Computed values

DFT-HSE06 predicts that PtS2 (R-3m) has a calculated minimum vertical gap between the valence and conduction bands of 2.03 eV and a calculated SOC-corrected band gap of 1.84 eV. When PtS2 (P-3m1) is measured, the band gap is 0.7 eV (powder, quoted from Hulliger).

HSE06+D3 gives rhombohedral Bi2CdS4 (R-3m, rhombohedral) a calculated minimum vertical gap between the valence and conduction bands of 1.39 eV, a calculated SOC-corrected band gap of 0.84 eV, a crystallographic density Dx of 6.75 g/cm^3 and a decomposition energy ΔEd (compound minus competing phases) of 39 meV atom⁻¹.

r2SCAN+U gives tetragonal Sr3MnTiO7 (I4mm, tetragonal) a calculated minimum vertical gap between the valence and conduction bands of 0.92 eV and a calculated SOC-corrected band gap of 0.92 eV.

r2SCANh gives ScInO3 (R-3) a calculated minimum vertical gap between the valence and conduction bands of 5.00 eV, a calculated SOC-corrected band gap of 4.80 eV, a crystallographic density Dx of 5.69 g/cm^3 and a decomposition energy ΔEd (compound minus competing phases) of 36 meV atom⁻¹.

DFT-HSE06 predicts that tetragonal RbK2OCl (P4/mbm, tetragonal) has a calculated minimum vertical gap between the valence and conduction bands of 2.26 eV.

DFT-HSE06 gives tetragonal LaAgOSe (P4/nmm, tetragonal) a calculated minimum vertical gap between the valence and conduction bands of 2.18 eV and a calculated SOC-corrected band gap of 2.06 eV.

r2SCAN+U+rVV10 gives tetragonal manganese(IV) oxide (I4/m, tetragonal) a calculated minimum vertical gap between the valence and conduction bands of 2.01 eV. Experimentally, MnO2 (P42/mnm) has a band gap of 0.26 eV (powder).

DFT-HSE06 predicts that Ca4DyO(BO3)3 (Cm) (remark: 4f levels left out) has a calculated minimum vertical gap between the valence and conduction bands of 6.30 eV.

DFT-HSE06 gives monoclinic Ag2(ClO4)(SCN) (C2/c, monoclinic) a calculated minimum vertical gap between the valence and conduction bands of 4.04 eV, a calculated SOC-corrected band gap of 4.01 eV, a crystallographic density Dx of 3.77 g/cm^3 and a decomposition energy ΔEd (compound minus competing phases) of 957 meV atom⁻¹.

DFT-HSE06 predicts that monoclinic sodium monosilicide (C2/c, monoclinic) has a calculated minimum vertical gap between the valence and conduction bands of 1.74 eV.

DFT-HSE06 predicts that orthorhombic GeSi3O5 (Cmc2_1, orthorhombic) has a calculated minimum vertical gap between the valence and conduction bands of 3.15 eV, a calculated SOC-corrected band gap of 3.06 eV, a crystallographic density Dx of 2.21 g/cm^3 and a decomposition energy ΔEd (compound minus competing phases) of 1047 meV atom⁻¹.

DFT-HSE06 predicts that triclinic Li4Bi2O5 (P-1, triclinic) has a calculated minimum vertical gap between the valence and conduction bands of 3.59 eV and a calculated SOC-corrected band gap of 3.47 eV.

DFT-HSE06 gives orthorhombic Pr3OsO7 (Cmcm, orthorhombic) (remark: 4f levels left out) a calculated minimum vertical gap between the valence and conduction bands of 2.48 eV and a calculated SOC-corrected band gap of 2.14 eV.

DFT-HSE06 gives inverse perovskite Ca3SnO a calculated minimum vertical gap between the valence and conduction bands of 0.35 eV.

DFT-HSE06 gives Li7TaO6 (P1) a calculated minimum vertical gap between the valence and conduction bands of 6.35 eV.

DFT-HSE06 predicts that Co2Sn3Te3 (R-3) has a calculated minimum vertical gap between the valence and conduction bands of 1.09 eV and a calculated SOC-corrected band gap of 1.04 eV.

DFT-HSE06 gives monoclinic GeSi2S6 (C2/c, monoclinic) a calculated minimum vertical gap between the valence and conduction bands of 2.79 eV.

DFT-HSE06 gives NaPrTiO4 (P4/nmm) (remark: 4f levels left out) a calculated minimum vertical gap between the valence and conduction bands of 4.37 eV and a calculated SOC-corrected band gap of 4.28 eV.

DFT-HSE06 predicts that Zn2SiO4 (R-3) has a calculated minimum vertical gap between the valence and conduction bands of 4.78 eV, a crystallographic density Dx of 4.22 g/cm^3 and a decomposition energy ΔEd (compound minus competing phases) of -42 meV atom⁻¹. In experiments on it, the band gap is 5.4 eV (willemite) and the density is 3.9 g/cm³ (willemite).

DFT-HSE06 predicts that monoclinic GeNb2O6 (C2/c, monoclinic) has a calculated minimum vertical gap between the valence and conduction bands of 2.82 eV.

DFT-HSE06 gives monoclinic Na5Hf2F13 (C2/m, monoclinic) a calculated minimum vertical gap between the valence and conduction bands of 9.04 eV.

DFT-HSE06 predicts that tetragonal ZnBeGe2N4 (I-4, tetragonal) has a calculated minimum vertical gap between the valence and conduction bands of 3.86 eV.

DFT-HSE06 predicts that orthorhombic Ag2CuSbS4 (Pmn2_1, orthorhombic) has a calculated minimum vertical gap between the valence and conduction bands of 1.04 eV, a calculated SOC-corrected band gap of 1.04 eV, a crystallographic density Dx of 4.82 g/cm^3 and a decomposition energy ΔEd (compound minus competing phases) of 13 meV atom⁻¹.

DFT-HSE06 gives monoclinic AgCr3O8 (C2/m, monoclinic) a calculated minimum vertical gap between the valence and conduction bands of 2.31 eV and a calculated SOC-corrected band gap of 2.29 eV.

DFT-HSE06 predicts that monoclinic Ag2CdGeTeS3 (Cm, monoclinic) has a calculated minimum vertical gap between the valence and conduction bands of 1.19 eV.

DFT-HSE06 predicts that rhombohedral Sc3VO6 (R-3, rhombohedral) has a calculated minimum vertical gap between the valence and conduction bands of 2.95 eV.

r2SCAN+rVV10 gives orthorhombic Ca3As4 (Fdd2, orthorhombic) a calculated minimum vertical gap between the valence and conduction bands of 0.95 eV.

DFT-HSE06 predicts that monoclinic SrLaMgTaO6 (Pc, monoclinic) has a calculated minimum vertical gap between the valence and conduction bands of 5.82 eV and a calculated SOC-corrected band gap of 5.77 eV.

DFT-HSE06 predicts that monoclinic SrSc4Si5O17 (P2_1/m, monoclinic) has a calculated minimum vertical gap between the valence and conduction bands of 6.64 eV.

DFT-HSE06 gives tetragonal Ag4TiS4 (I-42m, tetragonal) a calculated minimum vertical gap between the valence and conduction bands of 1.86 eV and a calculated SOC-corrected band gap of 1.74 eV.

DFT-HSE06 predicts that tetragonal niobium oxide phosphate (P4/n, tetragonal) has a calculated minimum vertical gap between the valence and conduction bands of 5.20 eV and a calculated SOC-corrected band gap of 4.96 eV.

DFT-HSE06 gives MgMoTeO6 (P21212) a calculated minimum vertical gap between the valence and conduction bands of 4.28 eV.